How well do first-principles methods describe C4H14CdCl2N2O5S (P21)?

Volume
- measured: 10.19 Å³/atom (293 K, diffraction)
- calculated, r2SCAN+rVV10: 9.78 Å³/atom